We ran PBEsol+SOC on tetragonal Ta2NbWCo8 (space group P-4m2) and found that its DOS within ~0.4 eV of E_F is 1.530 states/eV per atom.
When tetragonal MoGeO4 (space group P-42_1m) is calculated with r2SCAN, the DOS within ~0.4 eV of E_F is 0.172 states/eV per atom, the DOS spin polarization near E_F is 91.60 % and the largest on-site spin moment is 1.762 Bohr magnetons.
When orthorhombic In2Au4SbBi (space group Cccm) is calculated with rMS-RPBEl (remark: doubtful), the DOS within ~0.4 eV of E_F is 0.400 states/eV per atom.
When monoclinic In5GaAs2Sb4 (space group Pm) (+1% strain along [010], no Poisson relaxation) is calculated with OFR2 (remark: doubtful), the DOS within ~0.4 eV of E_F is 0.494 states/eV per atom.
We ran SCAN on trigonal Nb3TiSi2Sn2 (space group P3m1) and found that its DOS within ~0.4 eV of E_F is 0.491 states/eV per atom.
We ran PBEsol on orthorhombic Ti5TaRu6 (space group Cmmm) (with the lattice vectors of Ti5TaCo6) and found that its DOS within ~0.4 eV of E_F is 0.393 states/eV per atom.
When orthorhombic W2MoReSe8 (space group Imm2) ((010)-plane biaxial strain: +1%) is calculated with GFN1-xTB (tight binding) (remark: doubtful: it relaxed to a cell whose proportions differ from the given one's by over 8%), the DOS within ~0.4 eV of E_F is 0.245 states/eV per atom, the strain energy E_s is 1.464 meV per atom and the average of the two in-plane principal stresses (tension taken as positive) is 1.433 GPa.
When tetragonal CrRh2In (space group I4/mmm) is calculated with LDA, the DOS within ~0.4 eV of E_F is 0.912 states/eV per atom and the largest on-site spin moment is 2.127 Bohr magnetons.
We ran PBEsol on orthorhombic Zr2Si (space group Pnma) ((001)-plane biaxial strain: +2.4%) and found that its DOS within ~0.4 eV of E_F is 0.967 states/eV per atom, its strain energy E_s is 12.15 meV per atom and its average of the two in-plane principal stresses (tension taken as positive) is 4.439 GPa.
When tetragonal Zr4Ir4FeCoNi2Al4 (space group I-42m) ((001)-plane biaxial strain: +4.5%) is calculated with r2SCAN, the DOS within ~0.4 eV of E_F is 0.491 states/eV per atom and the DOS spin polarization near E_F is 10.69 %.
We ran r2SCAN on tetragonal Nb4Mn2Ir4NiPtAl4 (space group I-42m) and found that its DOS within ~0.4 eV of E_F is 0.531 states/eV per atom.
When UMo6S8 (space group R-3) (+1% biaxial strain in the (10-10) plane) is calculated with SOGGA11, the DOS within ~0.4 eV of E_F is 0.479 states/eV per atom, the DOS spin polarization near E_F is 74.26 % and the largest on-site spin moment is 2.110 Bohr magnetons.
When trigonal Ta10Si6C (space group P-31m) is calculated with revTPSS, the DOS within ~0.4 eV of E_F is 0.417 states/eV per atom.
We ran PBEsol on HfNbTaTiC4 (space group P-1) (-2.4% biaxial strain in the (100) plane) and found that its DOS within ~0.4 eV of E_F is 0.283 states/eV per atom, its strain energy E_s is 25.25 meV per atom and its average of the two in-plane principal stresses (tension taken as positive) is -15.95 GPa.
When trigonal MgCu5S3Te3 (space group P3m1) is calculated with PBEsol, the DOS within ~0.4 eV of E_F is 0.647 states/eV per atom.
When hexagonal CrAu3 (space group P6_3/mmc) (udud magnetic order) is calculated with rMS-RPBEl, the DOS within ~0.4 eV of E_F is 0.508 states/eV per atom, the largest on-site spin moment is 3.816 Bohr magnetons and the ΔE relative to the FM-initialised state is -10.11 meV per Cr atom.
We ran r2SCAN on monoclinic HfZr5C3N3 (space group Cm) ((001)-plane biaxial strain: -3.6%) and found that its DOS within ~0.4 eV of E_F is 0.270 states/eV per atom, its strain energy E_s is 54.30 meV per atom and its average of the two in-plane principal stresses (tension taken as positive) is -20.57 GPa.
When monoclinic FeIr4 (space group C2/m) (-3% equibiaxial strain in (001), other strain components zero) is calculated with HSE06, the DOS within ~0.4 eV of E_F is 0.481 states/eV per atom and the largest on-site spin moment is 3.423 Bohr magnetons.
When 4Ha-NbSe2 is calculated with SCAN+rVV10, the DOS within ~0.4 eV of E_F is 0.707 states/eV per atom.
When tetragonal Ru4CoPtAl6 (space group P4/mmm) ((001)-plane biaxial strain: +1%) is calculated with WC, the DOS within ~0.4 eV of E_F is 0.629 states/eV per atom.
We ran r2SCAN on rhombohedral TiVWCo9 (space group R3m) ((11-20)-plane biaxial strain: -3.6%) and found that its DOS within ~0.4 eV of E_F is 0.888 states/eV per atom and its average of the two in-plane principal stresses (tension taken as positive) is -20.58 GPa.
We ran PBEsol on tetragonal RuMn (space group P4/mmm) and found that its DOS within ~0.4 eV of E_F is 1.143 states/eV per atom, its Voigt–Reuss–Hill shear modulus is 163.5 GPa, its E_Hill is 406.3 GPa, its largest on-site spin moment is 1.634 Bohr magnetons, its Hill-averaged Poisson ratio is 0.243 and its polycrystalline longitudinal sound velocity is 6.738 km/s.
We ran r2SCAN on rhombohedral Ta3PtS4Te4 (space group R3m) and found that its DOS within ~0.4 eV of E_F is 0.587 states/eV per atom.
We ran AM05 on Au3Ag6In2 (space group C2/m) and found that its DOS within ~0.4 eV of E_F is 0.274 states/eV per atom.
We ran r2SCAN on Ti4Mn2Rh4Au2Al3Ga (space group Fmm2) (-1.5% uniaxial strain along [010]) and found that its DOS within ~0.4 eV of E_F is 0.381 states/eV per atom, its strain energy E_s is 2.012 meV per atom and its uniaxial tensile stress (negative in compression) is -3.004 GPa.
We ran PBEsol on MnSn2 (space group I4/mcm) (spins parallel) and found that its DOS within ~0.4 eV of E_F is 0.616 states/eV per atom, its DOS spin polarization near E_F is -26.14 % and its largest on-site spin moment is 2.175 Bohr magnetons. In the lab, MnSn2 (tetragonal, I4/mcm) shows an ordered moment of 2.33 μB (for Mn, 4.2 K).
We ran r2SCAN on trigonal W5MoN6 (space group P3m1) ((0001)-plane biaxial strain: -2%) and found that its DOS within ~0.4 eV of E_F is 0.621 states/eV per atom, its strain energy E_s is 14.06 meV per atom and its average of the two in-plane principal stresses (tension taken as positive) is -10.06 GPa.
When orthorhombic AgFeSnSe4 (space group Imma) is calculated with PBEsol, the DOS within ~0.4 eV of E_F is 0.634 states/eV per atom, the DOS spin polarization near E_F is -46.97 % and the largest on-site spin moment is 0.868 Bohr magnetons.
We ran r²SCAN+SOC on rhombohedral Ti2NbCo6Ni3 (space group R3m) and found that its DOS within ~0.4 eV of E_F is 0.943 states/eV per atom.
When ε-Co (space group P4_132) ((001)-plane biaxial strain: -3.6%) is calculated with r2SCAN, the DOS within ~0.4 eV of E_F is 0.852 states/eV per atom, the DOS spin polarization near E_F is -71.89 % and the largest on-site spin moment is 1.841 Bohr magnetons. Experimentally, unstrained Co (P63/mmc) has an ordered moment of 1.71 μB (powder, for Co).
We ran optB88-vdW on orthorhombic Ni5Al6 (space group Immm) and found that its DOS within ~0.4 eV of E_F is 0.397 states/eV per atom.
We ran AM05 on trigonal Ir5Ru7 (space group P3m1) and found that its DOS within ~0.4 eV of E_F is 0.860 states/eV per atom.